Simulation summary

ordered Sn$_{0.5}$Si$_{0.5}$SSe in C2
functional: PET-OMat-S (machine-learned potential)
Voigt–Reuss–Hill shear modulus: 10.21 GPa
Young's modulus (Voigt–Reuss–Hill average): 25.94 GPa
ν (Hill average): 0.270
polycrystalline P-wave velocity: 3.039 km s⁻¹
shear sound speed (polycrystalline): 1.706 km s⁻¹
Debye temperature from elastic constants: 183.8 K

silicon disulfide (SiS$_{2}$) in P3$_{2}$21, at a pressure of 4.5 GPa
functional: HSE06
remark: without LO-TO splitting
highest Γ-point phonon frequency: 577 1/cm
experiment: SiS2 (bulk chain structure of edge-sharing tetrahedra, Ibam) at ambient pressure: highest zone-centre phonon 630 cm⁻¹ (Raman)

CuNiSb in F$\bar{4}$3m
functional: MACE-MPA-0 (machine-learned potential)
volume: 17 Å³ per atom

RhPd in P3m1
functional: PBEsol
volume: 14 Å³ per atom

Zr$_{3}$SeS$_{5}$ in R3
functional: optB88-vdW
remark: without LO-TO splitting
highest Γ-point phonon frequency: 317 1/cm

cubic sodium antimonide in Fm$\bar{3}$m, +0.5% strain applied along the [001] axis
functional: MACE-MPA-0 (machine-learned potential)
E(ε) − E(0): 0.009 meV per atom
axial stress under uniaxial loading (tensile positive): 0.023 GPa

SnSSe in I2$_{1}$2$_{1}$2$_{1}$, at the lattice parameters of GeSSe
functional: r²SCAN
calculated direct band gap: 1.845 eV

ordered Ga$_{0.6}$Al$_{0.4}$As$_{0.8}$Sb$_{0.2}$ in Imm2
functional: PBEsol
conduction-band effective mass: 0.05 m_e

BaSrAuAs in F-43m
functional: PET-MAD-S 1.6 (machine-learned potential)
remark: without LO-TO splitting
highest Γ-point phonon frequency: 112 1/cm

Cs2CaI4 in I4/mmm, -0.8% biaxial strain in the (001) plane
functional: r²SCAN
lowest ω$_{opt}$(Γ) (< 0 if imaginary): 23.79 1/cm
mean high-frequency relative permittivity: 2.960
direction-averaged n(0): 1.720
signed birefringence (n$_{ε}$ − n$_{ω}$): -0.011

KSnH in Ama2, (001) biaxial strain, ε = -3%
functional: PBEsol
lowest ω$_{opt}$(Γ) (< 0 if imaginary): -36.58 1/cm

Ca$_{5}$VO$_{6}$ in C2/m, -2% strain applied along the [010] axis
functional: PBEsol
remark: not the ground state
calculated band gap E$_{g}$: 0.3 eV

CdInGaTe$_{2}$S$_{2}$ in P1
functional: r²SCAN
lowest ω$_{opt}$(Γ) (< 0 if imaginary): 57.74 1/cm
mean high-frequency relative permittivity: 7.062
direction-averaged n(0): 2.657

C in Fd-3m, -3% biaxial strain in the (110) plane
functional: HSE06+BSE
refractive index at 589 nm including excitonic effects: 2.486
experiment: unstrained C (diamond, Fd-3m): refractive index 2.417 (visible light)

Ag$_{2}$InBS$_{4}$ in I$\bar{4}$, (001) biaxial strain, ε = +1%
functional: WC
E(ε) − E(0): 0.795 meV per atom
average in-plane stress (tensile positive): 0.683 GPa

Ag$_{3}$AuS$_{2}$ in R32
functional: LDA
reciprocal of the direction-averaged inverse hole effective mass: 0.877 m_e

NaSbTi$_{2}$O$_{6}$ in C2/m
functional: PBEsol+U
reciprocal of the direction-averaged inverse hole effective mass: 1.058 m_e

Ag$_{2}$SnSe$_{2}$Te in Cmc2$_{1}$
functional: optB88-vdW
remark: doubtful: it includes the strain energy of another functional's geometry
formation enthalpy: -0.1 eV atom⁻¹

GaAlN2 in Cm, +2.25% uniaxial strain along [100], other dimensions held
functional: SevenNet-l3i5 (machine-learned potential)
E(ε) − E(0): 5.480 meV per atom
axial stress under uniaxial loading (tensile positive): 6.906 GPa

RhGe2 in Pnnm
functional: PBEsol
lowest ω$_{opt}$(Γ) (< 0 if imaginary): 50.71 1/cm
λ$_{ep}$: 0.520
mean free path of electrons at 300 K: 5.531 nm

ordered Hf$_{0.5}$Ti$_{0.5}$C in Pmmn, at the lattice parameters of HfZrC$_{2}$
functional: PBEsol
resistivity ρ at 300 K: 30 μΩ-cm

TiNbVW in F$\bar{4}$3m, at a pressure of 4.5 GPa
functional: r²SCAN
electronic density of states near the Fermi level (within about 0.2 eV): 1.567 states/eV per atom
mean carrier speed at the Fermi energy: 3.960 10⁵ m/s

PbVAsO$_{6}$ in P312
functional: PET-OMat-S (machine-learned potential)
bulk modulus K: 107 GPa

TaNbMoMn in Imm2
functional: r²SCAN
volume: 15 Å³ per atom

bridgmanite (magnesium metasilicate) in Pnma
functional: HSE06
remark: without LO-TO splitting
highest Γ-point phonon frequency: 874 1/cm
experiment: MgSiO3 (R-3): highest zone-centre phonon 802 cm⁻¹ (powder, 293 K, Raman spectroscopy)

YHfNb$_{2}$Ge$_{2}$ in P4mm
functional: HSE06
formation enthalpy: -0.7 eV atom⁻¹

B$_{7}$AlN$_{4}$P$_{4}$ in P3m1
functional: r²SCAN
remark: doubtful: the result may have an error that comes from the set-up or the analysis
B-site bond distance averaged over the first neighbor shell: 1.793 angstrom

MgBi$_{2}$O$_{4}$ in C2/m
functional: r2SCAN+D3(BJ)-ATM
static dielectric constant ε$_{0}$: 28

BaBi$_{2}$Al$_{2}$O$_{7}$ in R32, (0001) biaxial strain, ε = +1.5%
functional: DD-PBE0
calculated band gap E$_{g}$: 5.8 eV

CsCuO$_{2}$ in Cmcm
functional: PBEsol+DMFT
maximum dynamically screened moment of a d shell in the paramagnetic state: 0.018 μB
maximum short-time (τ = 0) d-shell moment: 0.825 μB

defect chalcopyrite zinc gallium telluride
functional: SOGGA
remark: doubtful: it includes the strain energy of another functional's geometry
formation enthalpy: -0.3 eV atom⁻¹

ordered CdSe$_{0.25}$Te$_{0.75}$ in Pm, (001) biaxial strain, ε = -1.5%
functional: PET-OMAD-S (machine-learned potential)
volume: 32 Å³ per atom